| formula | symmetry | theory | mean atomic volume [Å³/atom] | experimental value |
|---|---|---|---|---|
| Sc3As2S | Immm | PBEsol | 18.9 | - |
| RhPd2Se4 | R-3m | rev-vdW-DF2 | 19.4 | - |
| MgYbSr2Si2O8 | P2_1/c | r2SCAN | 12.5 | - |
| Sn2OIF | P21/m | r2SCAN | 23.3 | - |
| Ca3As2O6 | P-1 | r2SCAN | 15.4 | - |
| Dy2Au2In | P4/mbm | r2SCAN | 23.1 | volume 22.99 Å³/atom (diffraction) |
| CuSbTeSe | P6_3mc | HSE06 | 26.2 | - |
| CdMgP4 | F222 | r2SCAN+rVV10 | 21.7 | - |
| V2TiCr2O10 | P2_1/c | r2SCAN+U | 11.2 | - |
| Zn4SbPI2 | I-42m | r2SCAN+rVV10 | 27.6 | - |
| Ge2AsSe2 | R3m | r2SCAN+rVV10 | 23.0 | - |
| In8(BH4)I7 | F-43m | r2SCAN+rVV10 | 32.3 | - |
| AlInTe2I2 | Pc | r2SCAN+rVV10 | 37.4 | - |
| Mn4AsTe2 | I4/mmm | r2SCAN | 24.7 | - |
| Zr5HfC6 | C2/m | r2SCAN | 13.0 | - |
| Li3Se4 | C2 | r2SCAN+rVV10 | 21.3 | - |
| HfAl2Mn2ON4 | R-3m | r2SCAN | 11.2 | - |
| AuS | Cccm | r2SCAN | 29.4 | - |
| GaBi | P4/nmm | r2SCAN+rVV10 | 27.7 | - |
| CdCu2GeSeS3 | Cm | r2SCAN | 20.6 | - |
| Be2MgB2 | P-3m1 | r2SCAN+rVV10 | 10.5 | - |
| orthorhombic perovskite MnLaO3 | - | r2SCAN | 12.0 | volume 12.14 Å³/atom (diffraction) |
| Sc5CS4 | I4/m | r2SCAN | 16.8 | - |
| LiCuCr4Te8 | F-43m | r2SCAN | 25.8 | - |